Compound  Symmetry  Case  measured  Method  Remark  Result
corundum-type indium(III) sulfide  -  (0001) slab, film thickness 8.8 Å  -  DFT-PBEsol  -  ionization energy 6.84 eV
zinc-blende SiGe  F-43m  (110) surface, 5.9 Å film, hydrogen-capped  -  DFT-PBEsol  -  E_vac − E_CBM 3.23 eV
Ag2In5  C2/m  -  -  DFT (LDA)  -  theoretical E_g 0.00 eV
ordered BeZn2S1.5Se1.5  P1  substitutional chlorine impurity at the sulfur site (ClS) (site 1 of 3), 1 of 9 replaced  -  DFT-PBEsol  -  substitution energy 1.76 eV
ordered PbS0.5Te0.5  R-3m  -  -  DFT-r2SCAN  -  a-axis length 4.423 Å; c-axis lattice parameter 21.62 Å; ρ_calc 7.808 g/cm³; mean nearest-neighbour distance 3.076 Å; minimum atomic pair distance r_min 3.023 Å
ordered Cs0.5Rb0.5O  Imm2  (100) slab, film thickness 10.5 Å  -  TPSS  -  E_vac − E_CBM 0.89 eV
VMoN2  P63/mmc  -  -  DFT-PBE  -  a-axis length 2.792 Å; c-axis lattice parameter 11.04 Å
HfTiO4  C2  (100) surface, 4.8 Å film  -  DFT-HSE06  -  E_vac − E_CBM 3.53 eV
nickel cobalt sulfide (NiCo2S4)  I4_1/amd  substitutional magnesium impurity at the cobalt site (MgCo), 1 of 8 replaced  -  DFT-PBE  -  near-Fermi-level density of states (DOS, window half-width ≈ 0.4 eV) 0.662 states/eV per atom
Fe3ZnC  Pm-3m  -  -  DFT-PBE  -  a-axis length 3.773 Å; ρ_calc 7.572 g/cm³; mean nearest-neighbour distance 2.043 Å; Zn–neighbour distance averaged over the 12 closest atoms 2.668 Å
NiAgCu4  Cm  (010) slab, film thickness 3.7 Å  -  RPBE  -  electron work function 4.30 eV
V2NbTa2C5  Immm  -  -  DFT-PBE  -  V/N 10.5 Å^3/atom
GdTl3  Pm-3m  -  volume 25.79 Å³/atom (diffraction)  MACE-MPA-0 (machine-learned potential)  -  V/N 27.6 Å^3/atom
Bi2O2Se  I4/mmm  neutral Se vacancy, 25-atom cell  -  DFT-PBE  -  mean outward relaxation of the nearest neighbours around the defect 0.011 Å; largest atomic shift in the host crystal 0.043 Å
MoFeCo2P2  P-62m  neutral interstitial nitrogen atom (N_i), pure-element reservoirs, 36-atom supercell  -  PET-OMat-S (machine-learned potential)  -  ΔE_f 2.29 eV
TiMoS2Se2  P3m1  neutral S-on-Se antisite (next to 3 Ti), 24-atom cell, from the pure elements  -  DFT-r2SCAN  doubtful: it includes the strain energy of another functional's geometry  ΔE_f -0.38 eV